First-principles data

formula & space group & system & method & remark & result & observed \\
\hline
BNbO4 & I-4 & - & SCAN & - & ΔE_f -2.7 eV/atom & - \\
Ru₅Cu & P6̄2m & lattice parameters set to Ru₅Pt values & DFT-r2SCAN & - & mean NN distance 2.645 Å; mean bond length between the Cu site and its 12 nearest neighbours 2.675 Å & - \\
NiInSn & I4/mmm & - & DFT-r2SCAN & - & lowest optical-branch frequency at the BZ center (negative for an imaginary mode) 65.18 1/cm & - \\
Be₂Zr & P6/mmm & - & HISS & - & mean density of states in a window of roughly ±0.2 eV centred on E_F 0.434 states/eV per atom; average Fermi velocity 6.079 10⁵ m/s & - \\
La4CS2 & Cmmm & - & HSE03 & - & average volume per atom 28 A^3/atom & - \\
Na2YAuI5Br & P1 & - & DFT-HSE06 & - & density 4.495 g/cc; mean NN distance 2.815 Å; a 7.780 Å; b-axis length 7.775 Å; lattice parameter c 8.530 Å; mean bond length between the Au site and its 3 nearest neighbours 2.717 Å & - \\
CaRhP & P6₃/mmc & - & revTPSS & doubtful: it includes the strain energy of another functional's geometry & ΔE_f -0.9 eV/atom & - \\
InGa₆N₅As₂ & R3m & - & PET-MAD-S 1.6 (machine-learned potential) & - & ΔE_f -0.3 eV/atom & - \\
BiAsOS₂ & Ima2 & - & DFT-PBEsol & - & direction-averaged hole mass m_h (harmonic mean) 0.683 m_0 & - \\
VPdGe & P6̄2m & - & HISS & not the ground state & net magnetization 0.8 μB per atom & - \\
L12 MnPt3 & Pm-3m & -0.8% biaxial strain in the (110) plane & DFT-PBEsol & - & average volume per atom 14 A^3/atom & unstrained MnPt3 (Pm-3m): volume 14.80 Å³/atom (diffraction) \\
GaB2NSb2 & P3m1 & - & PBEsol+D4+SOC & - & mean density of states in a window of roughly ±0.2 eV centred on E_F 0.079 states/eV per atom & - \\
magnesium sesquicarbide & Pnnm & -3.6% (001) biaxial strain & DFT (LDA) & - & average volume per atom 12 A^3/atom & - \\
CaAlYZn & P4mm & - & DFT-HSE06 & - & computed E_g 0.0 eV & - \\
Cs₂MoO₂S₂ & C2/c & -3.6% (001) biaxial strain, out-of-plane dimension fixed & MACE-MPA-0 (machine-learned potential) & - & E_strained − E_unstrained 9.449 meV atom⁻¹; mean in-plane stress σ_∥ (positive = tensile) -1.502 GPa & - \\
Pb₄CdSTe₄ & R3̄m & - & PET-OMAD-S (machine-learned potential) & - & ΔE_f -0.4 eV/atom & - \\
Al4PAsSb2 & Cm & - & DFT-HSE06 & - & ΔE_f -0.4 eV/atom & - \\
ZrMo2C & Cmmm & - & PET-OMat-S (machine-learned potential) & without LO-TO splitting & maximum zone-center phonon frequency (no LO-TO splitting) 643 1/cm & - \\
BaSrPBr & R3m & - & DFT-PBEsol & - & lowest optical-branch frequency at the BZ center (negative for an imaginary mode) 62.56 1/cm; orientationally averaged electronic relative permittivity ε_r,∞ 5.813; isotropic average of the lattice thermal conductivity tensor at 300 K 1.471 W/mK; κ_L perpendicular to c at 300 K 1.790 W/mK; c-axis component of the lattice thermal conductivity tensor at 300 K 0.833 W/mK; isotopically pure lattice thermal conductivity κ_pure at 300 K, averaged over x, y and z 1.479 W/mK & - \\
BaHBrCl & Pm & +1% biaxial strain in the (001) plane & DFT-PBEsol & - & E_strained − E_unstrained 0.755 meV atom⁻¹; mean in-plane stress σ_∥ (positive = tensile) 0.484 GPa & - \\
CaMg₂Te₃ & P3̄m1 & - & WC & doubtful: it includes the strain energy of another functional's geometry & ΔE_f -1.1 eV/atom & - \\
RuAgZn₂ & P4/mmm & - & DFT (LDA) & - & mean density of states in a window of roughly ±0.2 eV centred on E_F 0.400 states/eV per atom; average Fermi velocity 4.591 10⁵ m/s & - \\
FrRb₂Br₃ & P3̄m1 & - & DFT-PBEsol & - & static k value 6 & - \\
BaNiCu & P6̄m2 & - & DFT (LDA) & - & average volume per atom 21 A^3/atom & - \\